First-principles data

Ta₄WN₅ in P-6m2
functional: DFT (r2SCAN)
N(E) within ~0.2 eV of EF: 0.227 states/eV per atom

TiMoAl in F-43m
functional: DFT (r2SCAN)
N(E) within ~0.2 eV of EF: 1.413 states/eV per atom
mean magnitude of the group velocity on the Fermi surface: 2.272 10⁵ m/s

GeSi₁₁ in Pmm2, +3% uniaxial strain along [010], other dimensions held
functional: MACE-MPA-0 (machine-learned potential)
remark: without LO-TO splitting
top zone-centre optical mode: 407 cm-1

TaPbSe2 in P-6m2, -3% uniaxial strain along [11-20]
functional: DFT (PBEsol)
remark: doubtful
strain energy Es: 8.329 meV per atom

TiSi2O6 in C222, -0.75% biaxial strain in the (001) plane
functional: DFT (PBE)
me*: 3.24 m_0

gamma-titanium aluminide, -1% uniaxial strain along [100]
functional: revTPSS
volume per atom: 15.8 Å³ per atom

KHgSb in P6₃/mmc
functional: DFT (PBE)
remark: doubtful
c: 10.51 angstrom
measured: a = 4.78, c = 10.22 Å (powder diffraction)

cesium oxide (Cs₂O) in R-3m, +3% shear strain between [0001] and [1-100]
functional: revPBE+D3(BJ)
remark: doubtful: it relaxed to a cell whose proportions differ from the given one's by over 8%
hole effective mass mh* harmonically averaged over directions: 2.659 m_0
strain energy Es: 0.247 meV per atom
τ: 0.067 GPa

MnCoNi₂ in Pmm2, -4.5% biaxial strain in the (001) plane
functional: DFT (PBEsol)
maximum first-shell bond length around nickel: 2.495 angstrom
strain along the (001) plane normal: 4.812 %

rock-salt yttrium nitride in Fm-3m
functional: DFT (PBEsol)
volume per atom: 14.3 Å³ per atom
measured: volume = 14.50 Å³/atom (diffraction)

CaCdZnO₃ in P3m1, -1.5% biaxial strain in the (0001) plane
functional: DFT (PBEsol)
volume per atom: 14.8 Å³ per atom

Hg₃Al₂S₆ in R3
functional: DFT (PBEsol)
me*: 0.18 m_0

SnSi₂C₃ in P3m1, -1% biaxial strain in the (0001) plane
functional: PBEsol0
calculated minimum vertical band gap: 3.500 eV

PbMgFeH₆ in F-43m, at 4 GPa
functional: DFT (PBEsol)
remark: doubtful
hole effective mass mh* harmonically averaged over directions: 2.310 m_0

Cs₂HgTe₂ in Pbam
functional: DFT (PBEsol)
elastic-constant Debye temperature TD: 88.60 K

AlNbC₂ in P-6m2
functional: DFT (PBEsol)
volume per atom: 12.2 Å³ per atom